First-principles data

| compound | symmetry | system | functional | remark | result | observed |
|---|---|---|---|---|---|---|
| CsAuC2N2 | R-3 | - | DFT (LDA) | - | computed Eg (direct) 3.277 eV | - |
| La2Mn17C2 | C2/m | - | DFT-PBE | - | cell volume per atom 12.9 Å3/atom | - |
| Y2GeSiO7 | Cm | on the lattice of In2GeSiO7 | DFT-PBE | - | computed Eg 5.00 eV | - |
| SiO2 | P6222 | -4.5% uniaxial strain along [1-100], other dimensions held | non-SCC DFTB (tight binding) | - | ΔE vs. the undeformed cell 16.81 meV/atom; σ (uniaxial, tension positive) -9.127 GPa | - |
| ScAlSi2O7 | C2 | +1.5% biaxial strain in the (100) plane | DFT-HSE06 | - | computed Eg (direct) 6.515 eV | - |
| TaWMo2P4 | Amm2 | - | DFT-PBEsol | - | ΔHf -0.75 eV per atom | - |
| NbTi3O8 | C2/m | +1.5% biaxial strain in the (001) plane | DFT-PBE | - | maximum first-shell bond length around niobium 2.024 Å; lattice strain Δd/d0 of the (001) planes -1.813 % | - |
| Pb2SiC | Pmm2 | -3.6% uniaxial strain along [001], other dimensions held | rev-vdW-DF2 | - | near-Fermi-level density of states (DOS, window half-width ≈ 0.2 eV) 0.345 states/eV per atom; average Fermi velocity 9.068 10⁵ m/s; σ (uniaxial, tension positive) -2.429 GPa | - |
| Mg5ZnO6 | Cmmm | at 2.5 GPa | DFT-PBEsol | without LO-TO splitting | highest optical phonon frequency at Γ 569 cm-1 | - |
| bcc iron | - | +1% biaxial strain in the (001) plane | DFT (LDA) | - | magnetic moment 1.97 μB per atom | unstrained Fe (bcc, Im-3m): saturation moment per atom = 2.2 μB (0 K) |
| YLuV2O8 | I-4m2 | - | LDA+SOC | - | computed Eg (direct) 2.775 eV | - |
| In2PAs | P-4m2 | - | GW (G0W0 from PBE) | - | computed Eg (direct) 0.588 eV | - |
| NaCd2 | Fd-3m | - | DFT-r2SCAN | doubtful | near-Fermi-level density of states (DOS, window half-width ≈ 0.2 eV) 0.338 states/eV per atom | - |
| LiF | Fm-3m | - | HSE06@PBE | - | computed Eg 12.15 eV | band gap = 13.7 eV (rock salt, mostly low-temperature values) |
| TiSi | Fm-3m | - | DFT-r2SCAN | - | near-Fermi-level density of states (DOS, window half-width ≈ 0.2 eV) 0.241 states/eV per atom; average Fermi velocity 3.708 10⁵ m/s | - |
| CuAu-ordered Ga2PAs | P-4m2 | +1.6% biaxial strain in the (001) plane | GFN1-xTB (tight binding) | - | ΔE vs. the undeformed cell 3.347 meV/atom; avg. in-plane stress (+ = tension) 1.433 GPa | - |
| Fe3CoPd2 | P3m1 | - | DFT-PBEsol | doubtful | ΔHf 0.11 eV per atom | - |
| Cs2TaNbO6 | Pmm2 | -3.6% biaxial strain in the (001) plane | DFT-PBE | doubtful | electron effective mass m* 0.55 m_e | - |
| Li2SeO | P6_3mc | - | DFT-r2SCAN | - | near-Fermi-level density of states (DOS, window half-width ≈ 0.2 eV) 0.172 states/eV per atom | - |
| Co4NiAl5 | P4/m | -3.6% biaxial strain in the (001) plane, other dimensions held | DFT-PBEsol | - | computed Eg 0.00 eV | - |
| Sn3SSe5 | R3 | +1.5% biaxial strain in the (0001) plane | WC | - | computed Eg 0.25 eV | unstrained Sn3SSe5 (alloy, P-3m1): optical gap = 1.41 eV (300 K, piezoreflectance) |
| Mg3Al2O6 | R3m | - | DFT-r2SCAN | - | hole effective mass (harmonic mean over directions) 2.815 m_e | - |
| AlCu | P4/mmm | -2% biaxial strain in the (110) plane | PET-OMAD-S (machine-learned potential) | doubtful: it relaxed to a cell whose proportions differ from the given one's by over 8% | ΔE vs. the undeformed cell 8.050 meV/atom; avg. in-plane stress (+ = tension) -4.931 GPa | - |
| NiCu2Zn | P4/mmm | - | MS2 | - | near-Fermi-level density of states (DOS, window half-width ≈ 0.2 eV) 0.267 states/eV per atom; average Fermi velocity 6.469 10⁵ m/s | - |
| rock-salt InN | Fm-3m | - | DFT-PBEsol | - | near-Fermi-level density of states (DOS, window half-width ≈ 0.2 eV) 0.021 states/eV per atom | - |
| W4S5Se3 | Pm | +2% biaxial strain in the (001) plane | PET-OMat-S+D3(BJ) (machine-learned potential) | - | cell volume per atom 19.1 Å3/atom | - |
| Li3LuV4O12 | P1 | - | DFT-r2SCAN | - | magnetic moment 0.10 μB per atom | - |
| SnPtS3Se | P3m1 | - | vdW-DF-C09 | - | cell volume per atom 21.2 Å3/atom | - |
| NaBi2NbO6 | P4mm | - | SevenNet-l3i5 (machine-learned potential) | - | ΔHf -1.68 eV per atom | - |
| pyrargyrite (silver thioantimonite) | - | at 2 GPa | DFT-PBEsol | - | hole effective mass (harmonic mean over directions) 0.432 m_e | - |
| Ag2O3 (silver(III) oxide) | Pn-3m | - | DFT-PBEsol | - | near-Fermi-level density of states (DOS, window half-width ≈ 0.2 eV) 0.755 states/eV per atom | - |
| TiNbW2Co8 | P3m1 | +2.25% biaxial strain in the (11-20) plane | vdW-DF-cx | - | magnetic moment 0.13 μB per atom | - |